{"compound": "monoclinic Ti3Al7", "space_group": "C2/m", "method": "LDA", "remark": "doubtful: it includes the strain energy of another functional's geometry", "formation energy from the elements [eV per atom]": -0.43}
{"compound": "rhombohedral PdAu", "space_group": "R-3m", "system": "+3% biaxial strain in the (11-20) plane, other dimensions held", "method": "r2SCAN", "⟨d_NN⟩ [Å]": 2.855, "distance from gold to the closest atom in its first coordination shell [Å]": 2.855, "longest Au bond length in the first coordination shell [Å]": 2.920}
{"compound": "orthorhombic BaCaPb4", "space_group": "Pnma", "method": "PET-OMat-S (machine-learned potential)", "V/N [A^3/atom]": 34.7}
{"compound": "cubic Cs2PtF6", "space_group": "Fm-3m", "method": "HSE06", "theoretical energy gap [eV]": 4.90}
{"compound": "tetragonal MgSnS2", "space_group": "P4/nmm", "method": "PET-OMAD-S (machine-learned potential)", "remark": "doubtful: it relaxed to a cell whose proportions differ from the given one's by over 8%", "V/N [A^3/atom]": 21.0}
{"compound": "orthorhombic InBr", "space_group": "Cmcm", "system": "-4.5% biaxial strain in the (010) plane, other dimensions held", "observed": "unstrained InBr (Cmcm): band gap = 2.13 eV (single crystal, 2 K, wavelength-modulated absorption)", "method": "HSEsol", "theoretical energy gap [eV]": 0.39}
{"compound": "monoclinic ZrSn2S2Se4", "space_group": "Cm", "system": "at 1 GPa", "method": "rev-vdW-DF2", "V/N [A^3/atom]": 24.4}
{"compound": "matlockite-type BaFI", "method": "PBEsol", "theoretical E_g (direct) [eV]": 3.740}
{"compound": "cubic NaMoF6", "space_group": "Fm-3m", "observed": "a = 8.15 Å (cubic, NaSbF6 type, X-ray powder diffraction)", "method": "r2SCAN", "length of lattice vector a [Å]": 8.272, "mass density [g cm⁻³]": 2.733, "⟨d_NN⟩ [Å]": 1.935}
{"compound": "Mn5Cr", "space_group": "Cmmm", "method": "PBEsol", "V/N [A^3/atom]": 10.6}
{"compound": "rhombohedral Sc2FeVO6", "space_group": "R3", "system": "-2.4% biaxial strain in the (0001) plane", "method": "PBEsol", "remark": "doubtful", "V/N [A^3/atom]": 10.3}
{"compound": "tetragonal Ag8Ge", "space_group": "I4/mmm", "method": "r2SCAN", "formation energy from the elements [eV per atom]": 0.06}
{"compound": "Hf2Si5C7", "space_group": "R3m", "method": "r2SCAN", "mass density [g cm⁻³]": 5.815, "⟨d_NN⟩ [Å]": 1.922, "length of lattice vector a [Å]": 3.202, "cell parameter along the c axis [Å]": 56.08, "average nearest-neighbor distance at the 4-coordinate Hf site [Å]": 2.106}
{"compound": "orthorhombic RbTlAu2I4", "space_group": "I222", "method": "GAM", "remark": "doubtful: it includes the strain energy of another functional's geometry", "formation energy from the elements [eV per atom]": -0.75}
{"compound": "triclinic NS2", "space_group": "P-1", "system": "at 4.5 GPa", "method": "LDA", "arithmetic mean of the Voigt and Reuss shear moduli [GPa]": 26.16, "modulus of elasticity (Hill average) [GPa]": 68.68, "ν (Hill average)": 0.313}
{"compound": "orthorhombic MgZn2SSe2", "space_group": "Imm2", "method": "HSE06", "θ_D from elastic constants [K]": 291.1}
{"compound": "orthorhombic Ag12Sn3Au", "space_group": "Fmm2", "method": "r2SCAN", "mass density [g cm⁻³]": 10.41, "⟨d_NN⟩ [Å]": 2.922, "length of lattice vector a [Å]": 9.601, "unit-cell parameter b [Å]": 11.91, "cell parameter along the c axis [Å]": 10.30, "average nearest-neighbor distance at the 12-coordinate Sn site [Å]": 2.977}
{"compound": "Nb3NiO8", "space_group": "Cm", "method": "rev-vdW-DF2+U", "magnetic moment per atom [μB per atom]": 0.17}
{"compound": "hexagonal GdPd2In3", "space_group": "P6/mmm", "method": "PBEsol", "V/N [A^3/atom]": 20.9}
{"compound": "monoclinic C10H4Cl2N4S4", "space_group": "P2_1/c", "method": "TM", "remark": "doubtful: it includes the strain energy of another functional's geometry", "formation energy from the elements [eV per atom]": 0.13}
{"compound": "rhombohedral Hg2Zn3S4Te", "space_group": "R3m", "method": "PET-OMAD-S (machine-learned potential)", "V/N [A^3/atom]": 23.0}
{"compound": "K2SrCdSb2", "space_group": "P-4m2", "method": "LDA", "m_e* [m₀]": 0.08}
{"compound": "monoclinic N", "space_group": "C2/c", "system": "at 4 GPa", "observed": "N2 (Pa-3): optical gap = 8.5 eV (film, 6 K, VUV absorption)", "method": "DD-r2SCANH", "theoretical E_g (direct) [eV]": 13.24}
{"compound": "LaNi3PtIn6", "space_group": "Amm2", "method": "SevenNet-0 (machine-learned potential)", "arithmetic mean of the Voigt and Reuss shear moduli [GPa]": 17.66, "modulus of elasticity (Hill average) [GPa]": 49.80, "ν (Hill average)": 0.410, "polycrystalline longitudinal sound velocity [km/s]": 3.558, "transverse sound velocity v_t of the polycrystalline aggregate [km/s]": 1.391, "θ_D from elastic constants [K]": 173.4}
{"compound": "trigonal CsRbMgCrH6", "space_group": "P3m1", "system": "spins alternating (0001) planes", "method": "HSEsol", "remark": "doubtful: it includes the strain energy of another functional's geometry", "energy referenced to the state obtained from a ferromagnetic (FM) initial guess [meV per Cr atom]": -1.79}
{"compound": "laitakarite (Bi4Se3)", "system": "-1.2% uniaxial strain along [0001]", "observed": "unstrained Bi4Se3 (R-3m): volume = 30.08 Å³/atom (diffraction)", "method": "HSE06+D3(BJ)", "V/N [A^3/atom]": 28.6}
{"compound": "orthorhombic Pb2SnNb3O9", "space_group": "Cmmm", "method": "r2SCAN", "longest Sn bond length in the first coordination shell [Å]": 2.878}
{"compound": "trigonal Pb5SnS3Te3", "space_group": "P3m1", "method": "r2SCAN", "mass density [g cm⁻³]": 7.497, "⟨d_NN⟩ [Å]": 3.087, "length of lattice vector a [Å]": 4.403, "cell parameter along the c axis [Å]": 21.55, "average nearest-neighbor distance at the 6-coordinate Sn site [Å]": 3.059}
{"compound": "rhombohedral Ir3Si4", "space_group": "R-3m", "method": "optPBE-vdW", "formation energy from the elements [eV per atom]": -0.46}
{"compound": "cubic PbZrS3", "space_group": "Pm-3m", "method": "HSE06", "photon energy at which the absorption coefficient reaches 10 μm⁻¹ [eV]": 2.209, "R at 589 nm [%]": 39.78, "RI at 589 nm": 4.414, "optical constant k at λ = 589 nm": 0.095, "RI at 193 nm": 1.375, "optical constant k at λ = 193 nm": 1.721}
{"compound": "tetragonal WMoO6", "space_group": "P4/mmm", "method": "revTPSS", "remark": "doubtful: it includes the strain energy of another functional's geometry", "formation energy from the elements [eV per atom]": -1.82}
{"compound": "monoclinic Ag5SbS4", "space_group": "C2/m", "system": "+2% uniaxial strain along [100]", "observed": "unstrained Ag5SbS4 (Cmc21): volume = 20.87 Å³/atom (diffraction)", "method": "MACE-MPA-0 (machine-learned potential)", "V/N [A^3/atom]": 20.6}